First-principles data

orthorhombic O4 Si1 Sn1 (No. 65), neutral silicon-site vacancy, under +1.5% of biaxial strain in the (001) plane ({001} on the underlying tetragonal axes), 24-atom cell by DFT (PBEsol) -> computed widest band gap in the vicinity of the Fermi level 2.031 eV, computed ε(lowest unoccupied) − ε(highest occupied) 0.000 eV
rhombohedral BiAlO3 (No. 161), substitutional mercury impurity at the aluminum site, 1 in 8 by PBE0@PBE -> computed widest band gap in the vicinity of the Fermi level 2.628 eV, computed ε(lowest unoccupied) − ε(highest occupied) 1.597 eV, total magnetic moment per cell 1 μ_B, highest spin magnetic moment among all atomic sites 0.121 μ_B
orthorhombic HfO2 (hafnium oxide) (No. 29), neutral oxygen self-interstitial, 24-atom cell by BLYP -> computed widest band gap in the vicinity of the Fermi level 3.751 eV, computed ε(lowest unoccupied) − ε(highest occupied) 3.751 eV [observed: undoped HfO2 (phase not stated): band gap = 5.8 eV (approximate)]
monoclinic Hf2 S7 Se1 Sn2 (No. 8), neutral tin-on-hafnium antisite, 24-atom cell by hybrid DFT (HSE06) -> computed widest band gap in the vicinity of the Fermi level 1.170 eV, computed ε(lowest unoccupied) − ε(highest occupied) 1.170 eV
cubic HfSiO4 (hafnium silicate) (No. 216), substitutional germanium impurity at the silicon site, 1 in 4 by DFT (PBE) -> computed widest band gap in the vicinity of the Fermi level 4.529 eV, computed ε(lowest unoccupied) − ε(highest occupied) 4.529 eV [observed: undoped HfSiO4 (amorphous): band gap = 6.0 eV]
ThO2 (Pnma), neutral Th vacancy, 24-atom cell by DFT (r2SCAN) -> computed widest band gap in the vicinity of the Fermi level 3.193 eV, computed ε(lowest unoccupied) − ε(highest occupied) 0.000 eV [observed: undoped ThO2 (fluorite (cubic), Fm-3m): band gap = 5.4 eV (single crystal, spectroscopic ellipsometry)]
trigonal Si5 Sn1 (No. 157) by HSE06@PBE -> computed widest band gap in the vicinity of the Fermi level 0.928 eV, computed ε(lowest unoccupied) − ε(highest occupied) 0.928 eV
tetragonal Bi2 Cl1 Lu1 O4 (No. 123) by PBE+D3 -> computed widest band gap in the vicinity of the Fermi level 1.109 eV, computed ε(lowest unoccupied) − ε(highest occupied) 1.109 eV
orthorhombic Cl1 La1 Te1 (No. 62), neutral lanthanum-site vacancy, 24-atom cell by DFT (PBEsol) -> computed widest band gap in the vicinity of the Fermi level 0.841 eV, computed ε(lowest unoccupied) − ε(highest occupied) 0.000 eV
hexagonal S1 Se1 W1 (No. 187), substitutional chlorine impurity at the sulfur site, 1 in 8 by PBE+D3(BJ) -> computed widest band gap in the vicinity of the Fermi level 0.530 eV, computed ε(lowest unoccupied) − ε(highest occupied) 0.000 eV [observed: S1 Se1 W1 (P3m1): optical gap = 1.89 eV (film, 1 layer, 4 K, reflectance contrast and photoluminescence)]
trigonal Pt1 S4 Sn1 (No. 156), neutral platinum-on-sulfur antisite (site 4 of 4), 24-atom cell by HSE06@PBE (remark: doubtful: the step to a band edge, which was taken from another method's bands, may not hold here) -> computed widest band gap in the vicinity of the Fermi level 0.862 eV, computed ε(lowest unoccupied) − ε(highest occupied) 0.862 eV
cubic Mg1 O4 Zn3 (No. 215), neutral magnesium-on-zinc antisite, 32-atom cell by DFT-LDA -> computed widest band gap in the vicinity of the Fermi level 1.487 eV, computed ε(lowest unoccupied) − ε(highest occupied) 1.487 eV [observed: Mg1 O4 Zn3 (alloy, P63mc): band gap = 3.83 eV (film, optical absorption)]
tetragonal Br2 Na4 O1 (No. 139), substitutional fluorine impurity at the oxygen site, 1 in 5 by DFT-LDA -> computed widest band gap in the vicinity of the Fermi level 1.891 eV, computed ε(lowest unoccupied) − ε(highest occupied) 0.000 eV
hexagonal Ga2 N3 Sc1 (No. 186), substitutional silicon impurity at the nitrogen site (next to 3 Ga and 1 Sc), 1 in 24 by DFT (r2SCAN) (remark: doubtful) -> computed widest band gap in the vicinity of the Fermi level 0.634 eV
ε-iron monosilicide (No. 198) by HSEsol -> computed widest band gap in the vicinity of the Fermi level 1.450 eV, computed ε(lowest unoccupied) − ε(highest occupied) 1.450 eV [observed: band gap = 0.05 eV (B20 (ε))]
rhombohedral Al1 Bi2 O6 Sc1 (No. 146), substitutional germanium impurity at the bismuth site (site 1 of 2), 1 in 6 by DFT (PBEsol) -> computed widest band gap in the vicinity of the Fermi level 1.453 eV, computed ε(lowest unoccupied) − ε(highest occupied) 0.258 eV
SnSSe (P3m1) by PBE+D3 -> computed widest band gap in the vicinity of the Fermi level 0.418 eV, computed ε(lowest unoccupied) − ε(highest occupied) 0.418 eV [observed: SnSSe (alloy, P-3m1): band gap = 1.59 eV (nanostructure, diffuse reflectance)]
triclinic Ga8 S3 Se5 (No. 1) by PBE+D3(BJ) -> computed widest band gap in the vicinity of the Fermi level 1.089 eV, computed ε(lowest unoccupied) − ε(highest occupied) 1.089 eV
monoclinic Al1 N4 Sc1 Y2 (No. 10), neutral yttrium-site vacancy (site 1 of 2), 32-atom cell by PBE0 (remark: doubtful: the moment doesn't fit the electron count, so bands are partly filled on this k-mesh) -> computed widest band gap in the vicinity of the Fermi level 1.180 eV, computed ε(lowest unoccupied) − ε(highest occupied) 0.000 eV, total magnetic moment per cell 1.5 μ_B, highest spin magnetic moment among all atomic sites 0.170 μ_B
rhombohedral Pb2 S3 Se1 Sn2 (No. 160) by DFT-LDA -> computed widest band gap in the vicinity of the Fermi level 0.276 eV, computed ε(lowest unoccupied) − ε(highest occupied) 0.276 eV
rhombohedral Li2 Nb1 O6 Ta1 (No. 146), neutral niobium-on-tantalum antisite, 40-atom cell by PBE0@PBE -> computed widest band gap in the vicinity of the Fermi level 6.165 eV, computed ε(lowest unoccupied) − ε(highest occupied) 6.165 eV
monoclinic Al4 N6 Sc1 Y1 (No. 8) by RPBE -> computed widest band gap in the vicinity of the Fermi level 2.680 eV, computed ε(lowest unoccupied) − ε(highest occupied) 2.680 eV
monoclinic Hf1 O8 Si2 Zr1 (No. 8), substitutional vanadium impurity at the silicon site (site 1 of 2), 1 in 6 by DFT (PBEsol) -> computed widest band gap in the vicinity of the Fermi level 1.974 eV, computed ε(lowest unoccupied) − ε(highest occupied) 0.458 eV
MgGaAlO4 (Imma), neutral H interstitial, 28-atom cell by PBE+D3(BJ) -> computed widest band gap in the vicinity of the Fermi level 3.730 eV, computed ε(lowest unoccupied) − ε(highest occupied) 0.000 eV